DFT results

- HfTe<sub>2</sub>, 2D form: revPBE mean density of states in a window of roughly ±0.2 eV centred on E<sub>F</sub> 0.286 states/eV per atom
- sphalerite ZnTe, (001) in-plane biaxial strain of +1%: r2SCAN+D3(BJ) V/N 28.0 Å^3/atom; vs observed: unstrained ZnTe (F-43m): volume 28.22 Å³/atom (diffraction)
- hexagonal Cr<sub>3</sub>Te<sub>2</sub>Se [P-6m2, no. 187], at the lattice parameters of V<sub>3</sub>Te<sub>2</sub>Se: PBEsol mean density of states in a window of roughly ±0.2 eV centred on E<sub>F</sub> 0.669 states/eV per atom, spin polarization near E<sub>F</sub> 22.03 %, largest local spin magnetic moment μ<sub>spin</sub> 3.629 Bohr magnetons
- orthorhombic ordered Hf<sub>0.25</sub>Ti<sub>0.75</sub>O<sub>2</sub> [C222, no. 21], under 16 GPa: PBEsol (remark: doubtful) reciprocal of the direction-averaged inverse hole effective mass 1.771 m_e
- InAlN2 [P3m1]: PBEsol density 5.460 g/cm3, mean nearest-neighbour distance 1.966 Å, length of lattice vector a 3.312 Å, c lattice constant 16.30 Å, ⟨d⟩ from the In site to its 4 NNs 2.113 Å
- GaBP2 [P3m1]: HSE06@PBE computed VBM–CBM gap 1.07 eV
- cubic Laves phase YRh<sub>2</sub>: PET-OMat-S (machine-learned potential) V/N 17.9 Å^3/atom; vs observed: volume 17.29 Å³/atom (diffraction)
- orthorhombic TiVO<sub>4</sub> [Cmmm, no. 65], +3% uniaxial deformation along [001]: PET-OMat-S (machine-learned potential) V/N 10.6 Å^3/atom